Nb-Ni-Pt compound Nb8NiPt3 (space group I4mm)
functional: MACE-MPA-0 (machine-learned potential)
volume: 16.9 Å³ per atom

Cs2VF4 (cesium vanadium fluoride) (space group I4/mmm)
functional: DFT (r2SCAN)
remark: not the ground state
volume: 19.1 Å³ per atom

PbBiO2Cl (space group Cmcm)
functional: DFT (r2SCAN)
volume: 19.7 Å³ per atom
lab value: volume 19.49 Å³/atom (diffraction)

PbSnSe2 (space group P21/m)
functional: rev-vdW-DF2
volume: 27.7 Å³ per atom

Cu-Ag-Al compound Cu3AgAl3 (space group P1)
functional: r2SCAN+SOC
volume: 13.7 Å³ per atom

In2BiTe (space group Cmcm)
functional: DFT (r2SCAN)
volume: 33.2 Å³ per atom

ordered Mg0.25Cd0.75S0.75Se0.25 (space group Cm)
functional: DFT (r2SCAN)
volume: 25.5 Å³ per atom

Sc-Au-Ag compound ScAuAg (space group I4mm)
functional: DFT-PBEsol
volume: 17.9 Å³ per atom

ordered Mg0.25Hg0.75S (space group P-4m2)
functional: hybrid DFT (HSE06)
remark: doubtful: two programs disagree under PBEsol
volume: 25.1 Å³ per atom

KS (space group P-62m)
functional: DFT (r2SCAN)
volume: 30.5 Å³ per atom

HfZrB4 (space group P6/mmm)
functional: DFT (r2SCAN)
volume: 10.1 Å³ per atom

Y3Fe2B2N3 (space group I4/mmm)
functional: PET-OMat-S (machine-learned potential)
volume: 12.2 Å³ per atom

Ba4IrS6 (barium iridium sulfide) (space group R-3c)
functional: AM05
volume: 26.6 Å³ per atom

Zr-Mn-Al-Sn compound ZrMn6AlSn5 (space group P-6m2)
functional: PET-OMat-S (machine-learned potential)
volume: 16.9 Å³ per atom

Ta-Ti-Mo compound Ta3TiMo5 (space group Cm)
functional: EAM (force field)
volume: 16.5 Å³ per atom

Pt-Ag compound Pt2Ag7 (space group P-62m)
functional: EAM (force field)
volume: 16.5 Å³ per atom

Sc5BiSb3Te (space group Cm)
functional: DFT (r2SCAN)
volume: 25.9 Å³ per atom

RbAu2PSe4 (space group I222)
functional: hybrid DFT (HSE06)
volume: 30.9 Å³ per atom

Fe-Co-Ni-Pd compound Fe3Co6Ni4Pd2 (space group Cm)
functional: EAM (force field)
volume: 11.7 Å³ per atom

PbSn4Te5 (lead tin telluride) (space group I4/m)
functional: DFT-PBEsol
volume: 31.6 Å³ per atom

ordered Mg0.5Zn0.375Cd0.125S (space group P1)
functional: DFT-PBEsol
volume: 21.5 Å³ per atom

Ta5Nb3Si6 (space group Amm2)
functional: SevenNet-l3i5 (machine-learned potential)
volume: 16.0 Å³ per atom

ZrTaW2C4 (zirconium tantalum tungsten carbide) (space group P21/m)
functional: DFT (r2SCAN)
volume: 11.2 Å³ per atom

CaMgF4 (calcium magnesium fluoride) (space group I41md)
functional: GAM
volume: 13.8 Å³ per atom